Simulation summary

With DFT (PBE), we obtain for monoclinic Li2VO3 [Cc, #9] (AFM, alternating (100) planes) a net spin moment of 0.00 μ_B/atom.

With GLLB-SC, we obtain for AsF5 [I4/m] (+1% biaxial strain in the (001) plane) a computed bandgap of 6.57 eV.

Calculations on tetragonal RbTi2PCl6 [P4/mmm, #123] (at the lattice parameters of RbZr2PCl6) with DFT (PBEsol) (remark: doubtful) yield a density of states within about 0.2 eV of the Fermi energy of 0.691 states/eV per atom and a largest single-site spin moment (m_max) of 1.097 μ_B.

Calculations on trigonal Fe2PdMn [P3m1, #156] ((0001) in-plane biaxial strain of +1%) with rVV10 (remark: not the ground state; doubtful) yield a net spin moment of 0.67 μ_B/atom.

With SCAN, we obtain for CsCl-type ScPt a V/N of 17.4 Å³/atom. Experimentally, ScPt (Pm-3m) has a volume of 17.48 Å³/atom (diffraction).

Calculations on Ca2TiRuO6 [Fm-3m] with SevenNet-0 (machine-learned potential) yield a B_0 of 170 GPa.

Calculations on orthorhombic Na6Cl5I [Cmmm, #65] ((001) in-plane biaxial strain of +1%) with DFT (PBEsol) yield a V/N of 24.3 Å³/atom.

Calculations on CrB-type ThRh with LDA (VWN) yield a density of states within about 0.2 eV of the Fermi energy of 0.610 states/eV per atom and an average electron speed at the Fermi level of 5.686 10⁵ m/s.

With DFT (PBE), we obtain for tetragonal MgCdTe2 [I-42d, #122] an energy difference ΔE with respect to the R3m phase of -0.09 meV per atom.

Calculations on hexagonal V3AlC2 [P6_3/mmc, #194] with r2SCAN+rVV10 yield a density of states within about 0.4 eV of the Fermi energy of 0.463 states/eV per atom.

Calculations on monoclinic Sn3Ge2SiN8 [C2/m, #12] (-1% uniaxial strain parallel to [001]) with DFT (PBEsol) (remark: doubtful) yield a hole effective mass (harmonic mean over directions) of 0.941 m_0.

Calculations on trigonal InGaTe2 [P-3m1, #164] with PBE+D3(BJ) yield a heat of formation of -0.26 eV atom⁻¹.

With DFT (PBEsol), we obtain for orthorhombic Mg3SeTe2 [Imm2, #44] (-1.5% uniaxial strain parallel to [100]) a maximum distance from Mg to its first-shell neighbors of 2.787 angstrom and a mean transverse strain ε_trans of 0.523 %.

With SevenNet-l3i5 (machine-learned potential), we obtain for MgCd4O5 [P63mc] a B_0 of 99 GPa.

Calculations on cubic STO ((001) in-plane biaxial strain of +1%) with DFT (PBE) yield a computed smallest valence-to-conduction band gap at the same k-point of 2.129 eV. As measured, unstrained SrTiO3 (perovskite, Pm-3m) has a smallest direct gap of 3.75 eV (ellipsometry).

With DFT (PBEsol), we obtain for orthorhombic CdHg2Zn2Te5 [Imm2, #44] (+1.5% uniaxial strain parallel to [100]) a softest optical mode frequency at q = 0 (negative if unstable) of 18.83 cm^-1.